Calculated properties

Formula & Space group & System & Theory & Lattice thermal conductivity along c at 300 K by the Boltzmann equation in HSE06 [W/(m K)] & measured \\
\hline
rhombohedral LaNdAl$_2$O$_6$ & #155 & temperature: 300, grain: 20 & HSE & 8.07 & - \\
monoclinic NaCuO$_2$ & #12 & temperature: 300 & HSE & 5.15 & - \\
monoclinic Pb$_3$Cu$_8$ZnO$_8$ & #3 & temperature: 300 & HSE & 2.74 & - \\
rhombohedral LaAlO$_3$ & - & temperature: 300, grain: 20 & HSE & 10.60 & thermal conductivity = 11.5 W/(m K) (295 K, dc heated bar) \\
monoclinic TiV$_2$O$_7$ & #14 & temperature: 300 & HSE & 1.91 & - \\
cubic Au$_3$Ge$_2$Si$_3$P$_6$ & #217 & temperature: 300 & HSE & 0.49 & - \\
tetragonal ScGaTeO$_6$ & #102 & temperature: 300 & HSE & 14.91 & - \\
monoclinic Zn$_3$HfNbN$_5$ & #4 & temperature: 300 & HSE & 13.09 & - \\
Y3ScO6 & Ia-3 & temperature: 300 & HSE & 8.26 & - \\
ZnGa4P4S & R3m & temperature: 300 & HSE & 31.89 & - \\
antifluorite Li$_2$Te & - & temperature: 300, grain: 20 & HSE & 8.77 & - \\
tetragonal Cd$_2$AsI & #122 & temperature: 300 & HSE06+D3 & 0.88 & - \\
monoclinic LuCu$_6$Ta$_7$O$_{22}$ & #5 & temperature: 300 & HSE & 1.28 & - \\
tetragonal GaAsO$_4$ & #109 & temperature: 300 & HSE & 19.03 & - \\
orthorhombic SnGeO$_4$ & #65 & temperature: 300 & HSE & 40.57 & - \\
π-YBO$_3$ & - & temperature: 300 & HSE & 7.43 & - \\
SrCrO4 & P21/c & temperature: 300 & HSE & 1.24 & - \\
tetragonal La$_{10}$Se$_9$S$_{10}$ & #81 & temperature: 300 & HSE & 1.93 & - \\
half-Heusler HfNiSi & - & temperature: 300 & HSE & 36.78 & - \\
α-Zn$_3$V$_2$O$_8$ & - & temperature: 300 & HSE & 2.97 & - \\
La2O3 & R-3c & temperature: 300 & HSE & 4.79 & - \\
rutile SnO2 & P42/mnm & temperature: 300, grain: 20 & HSE & 61.27 & thermal conductivity = 51.4 W/(m K) (tetragonal, single crystal, along c, 298 K, laser flash) \\
cubic RaSnO$_3$ & #221 & temperature: 300 & HSE & 9.44 & - \\
orthorhombic LaLuSc$_2$O$_6$ & #26 & temperature: 300 & HSE & 2.05 & - \\